First-principles data

PBEsol run on tetragonal copper sulfide (CuS) in P4_2/mmc, uniaxially strained by +0.8% along [100] finished: calculated E_gap = 0.00 eV
PBE+D3(BJ) run on monoclinic InSe in C2/m finished: cell parameter a = 11.89 Å, lattice parameter b = 4.140 Å, c lattice constant = 4.502 Å, mass per unit volume = 6.212 g cm⁻³, average nearest-neighbor distance ⟨dNN⟩ = 2.689 Å, conventional unit-cell parameter β = 110.8 °; vs experiment: InSe (phase not stated): density = 5.55 g/cm³
PBE+D3(BJ) run on InGa5Se4S2 in Cm, +1.2% biaxial strain in the (100) plane finished: first-shell In bond distance (max.) = 2.638 Å, strain component in the direction normal to (100) = -1.333 %
LDA run on 6H-SiC in P6_3mc, input structure in space group P63mc finished: bulk modulus B0 = 228 GPa; vs experiment: bulk modulus = 226 GPa (6H polytype, single crystal, 300 K, single-crystal XRD in diamond anvil cell)
HSE06@PBE run on Al2AsSbO8 in P222, on the lattice of Al2AsPO8 finished: calculated minimum direct energy gap = 4.791 eV
PBE+D3 run on Sr2ZnTeO6 in C2/m, +1.5% biaxial strain in the (001) plane (remark: doubtful) finished: directionally averaged hole effective mass (harmonic mean) = 1.894 m_0
LDA run on trigonal zinc indium sulfide (Zn3In2S6) in P3m1, +3.6% biaxial strain parallel to (0001) finished: ΔE vs. the undeformed cell = 18.54 meV per atom, average in-plane stress (tensile positive) = 3.884 GPa
LDA run on trigonal calcium aluminum silicide (CaAl2Si2) in P-3m1, keeping the SrAl2Si2 lattice finished: density of electronic states g(E) within roughly 0.2 eV on either side of the Fermi level = 0.124 states/eV per atom
r2SCAN run on tetragonal molybdenum nitride (Mo8N5) in P-4m2 finished: mass per unit volume = 9.264 g cm⁻³, average nearest-neighbor distance ⟨dNN⟩ = 2.107 Å, cell parameter a = 4.199 Å, c lattice constant = 8.514 Å, average distance from the Mo site to its first coordination shell = 2.135 Å
PBEsol run on monoclinic Zn3MgSe2Te2 in Pm finished: CBM effective mass = 0.10 m_0
PBE run on orthorhombic ZrSiCSn in Pmm2, keeping the GeSiCSn lattice finished: density of electronic states g(E) within roughly 0.2 eV on either side of the Fermi level = 0.703 states/eV per atom, avg. Fermi velocity vF = 3.150 10⁵ m/s
PBE run on xenotime-type ScPO4, +2% biaxial strain parallel to (001) finished: static relative permittivity = 12.7
GW (G0W0 from PBE) run on 1T-SnSe2, uniaxially strained by +1.5% along [1-100] finished: calculated minimum direct energy gap = 1.125 eV; vs experiment: unstrained SnSe2 (P-3m1): smallest direct gap = 1.62 eV (optical measurement)
PET-MAD-S 1.6 (machine-learned potential) run on trigonal Ge7C in P3m1 finished: G_VRH = 47.32 GPa, Young's modulus E in the Hill approximation = 117.9 GPa, elastic tensor component C11 = 140.6 GPa, elastic tensor component C12 = 48.93 GPa, elastic tensor component C13 = 34.98 GPa, elastic tensor component C33 = 179.5 GPa
AM05 run on YScInN3 in P3m1 finished: E_form = -1.36 eV atom⁻¹
HSE06 run on ZrTi3O8 in Cm, at 10 GPa finished: calculated minimum direct energy gap = 4.746 eV
r2SCAN+D3(BJ) run on trigonal Mg2GeO4 in P-3m1, +1.6% [11-20] uniaxial strain, lateral dimensions fixed finished: directionally averaged hole effective mass (harmonic mean) = 6.422 m_0
MACE-MPA-0+D3(BJ) (machine-learned potential) run on monoclinic tantalum niobium oxide (Ta3NbO10) in Pm, shear strain of +3% between the [100] and [001] directions finished: ΔE vs. the undeformed cell = 2.912 meV per atom, shearing stress (τ) = 1.645 GPa
HSE06 run on tin oxide (SnO2), freestanding sheet, keeping the PtO2 lattice finished: EA = 4.99 eV
revTPSS run on tetragonal intermetallic Ir5Sn7 in I4mm, uniaxially strained by -1.5% along [001] (remark: doubtful) finished: density of electronic states g(E) within roughly 0.4 eV on either side of the Fermi level = 0.360 states/eV per atom
r2SCAN+rVV10 run on orthorhombic indium gold sulfide (InAuS) in Pma2 (remark: doubtful: it relaxed to a cell whose proportions differ from the given one's by over 8%) finished: mean atomic volume = 25.2 Å³ per atom
PBE run on tetragonal BiAgGe2P4 in I-4, -1% biaxial strain parallel to (001) finished: cell parameter a = 5.934 Å, c lattice constant = 10.87 Å, mass per unit volume = 5.084 g cm⁻³, average nearest-neighbor distance ⟨dNN⟩ = 2.436 Å, min. P–1NN distance = 2.359 Å, first-shell P bond distance (max.) = 2.799 Å
PBE+D3 run on GeSe2 in P42/nmc, on the lattice of GeS2 finished: calculated E_gap = 0.20 eV; vs experiment: unstrained GeSe2 (amorphous): optical gap = 2.18 eV (298 K, Tauc gap)
PBE+D3(BJ) run on hexagonal tantalum molybdenum sulfide (TaMo3S8) in P-6m2, +3% equibiaxial strain in (0001), other strain components zero finished: average nearest-neighbor distance ⟨dNN⟩ = 2.440 Å, min. Mo–1NN distance = 2.431 Å, first-shell Mo bond distance (max.) = 2.433 Å